Simulation summary

Within rev-vdW-DF2, PbSnO2 (Cmc2_1) is found to have a cell volume per atom of 18.2 A^3/atom.
In5P3As2 (R3m) (pressure: 6 GPa) was studied in DFT-PBEsol, where its lattice constant a equals 4.102 Å, its cell parameter along the c axis equals 50.27 Å, its mass per unit volume equals 5.556 g cm⁻³, its ⟨dNN⟩ equals 2.496 Å, its smallest first-neighbour distance of arsenic equals 2.540 Å and its largest As–ligand distance in the first coordination shell equals 2.559 Å.
Within PBE+D3(BJ), GaInS2 (R3m) (at the lattice parameters of InGaSe2) is found to have a C33 of 6.93 GPa and a C44 of 5.81 GPa.
cubic caesium tin bromide (under biaxial strain of +0.5% in the (110) plane) was studied in DFT-PBEsol (remark: doubtful: the gap is so narrow that the bands may be inverted), where its harmonic mean of the directional hole effective masses equals 0.028 m₀.
Within HSE06@PBE, SiGe5N8 (Pm) (+1.5% (001) biaxial strain, out-of-plane dimension fixed) is found to have a computed minimum direct band gap of 3.712 eV.
SrBaAs (Imm2) was studied in MACE-MPA-0 (machine-learned potential), where its bulk modulus K equals 26 GPa.
Within DFT-PBE, V2Ti2Si3Ge (Pm) (uniaxial strain ∥ [100]: +1.2%) is found to have a cell volume per atom of 14.5 A^3/atom.
YRu3AlSi (P63/mmc) was studied in DFT-PBE, where its formation energy from the elements equals -0.51 eV per atom.
Nb3As (Pm-3n) was studied in PET-OMat-S (machine-learned potential), where its cell volume per atom equals 17.3 A^3/atom. Measurements on Nb3As (P42/n) find a volume of 17.22 Å³/atom (diffraction).
Within r2SCAN+D3(BJ), NbWSSe3 (P3m1) (+2% biaxial strain in the (0001) plane) is found to have a computed electronic band gap of 0.00 eV.
Within PET-OMat-S (machine-learned potential), Ga5PAs4 (I-4) (under biaxial strain of -0.75% in the (001) plane) is found to have a cell volume per atom of 23.0 A^3/atom.
Within TPSS, HfMoCN (P3m1) (+3% biaxial strain in the (0001) plane, other dimensions held) is found to have a D(E) averaged from about 0.2 eV below to about 0.2 eV above EF of 0.455 states/eV per atom and a mean Fermi velocity ⟨vF⟩ of 3.702 10⁵ m/s.